With HSE06, we obtain for ScAsS₄ [P-1] a calculated band gap of 2.13 eV.
Calculations on Ti₃Mn [Fm-3m] with r²SCAN yield a formation energy of -0.06 eV per atom.
Calculations on Ti₃VMo [R3m] with r²SCAN yield a bulk modulus of 130 GPa.
Calculations on CaCu3Rh4O12 [Im-3] with r²SCAN yield a largest atomic moment of 0.16 μB, a magnetisation of 0.06 T, a size of the spin polarisation at Fermi level of 98 % and a lead of parallel spins over the best other order of 5 meV per magnetic atom.
With the RPA on formation and cohesion (on r2SCAN's orbitals), we obtain for Hf₂Ti₃Ge₄ [P2₁/c] (remark: from hcp Ti) a formation energy by the RPA of -0.76 eV per atom.
With r2SCAN+rVV10, we obtain for the (010) surface of Bi2InSe4I [Cmcm] a surface energy of 0.34 J/m².
With r²SCAN, we obtain for a (101) slab of SrNbO₃ [Pnma] a surface energy of 1.40 J/m².
With r²SCAN, we obtain for MnPd₃Cu₄ [R-3m] a volume of 13.3 Å³ per atom.
Calculations on Ba₅Bi₂Te₂S₆ [P-3m1] with r2SCAN+rVV10 yield a formation energy of -1.73 eV per atom.
Calculations on BaCdOSe [P6₃mc] with r²SCAN yield a volume of 25.5 Å³ per atom.
With r²SCAN, we obtain for the (102) surface of Al2GeTe [I-42d] a surface energy of 0.72 J/m².
Calculations on Zr2TiN2 [C2/m] with r²SCAN yield a calculated band gap of 0.00 eV.
Calculations on Ba₂BiNbO₆ [R-3] with G0W0 with spin-orbit coupling yield a calculated band gap of 3.06 eV. In the lab, Ba2BiNbO6 (double perovskite, R-3) shows a band gap of 2.8 eV (film, 300 K, UV-vis-NIR absorption).
Calculations on Ca₂MoO₅ [C2] with the RPA on the rivals' mixture (on r2SCAN's orbitals) yield an energy above the rivals' mixture by the RPA of 78 meV per atom.
With r2SCAN+rVV10, we obtain for TiSbTe [Immm] a formation energy of -0.61 eV per atom.
Calculations on Gd3YO6 [Ia-3] with HSE06 yield a calculated least direct gap of 5.33 eV, a density of 7.03 g/cm³ and an energy above competing phases of 0 meV/atom.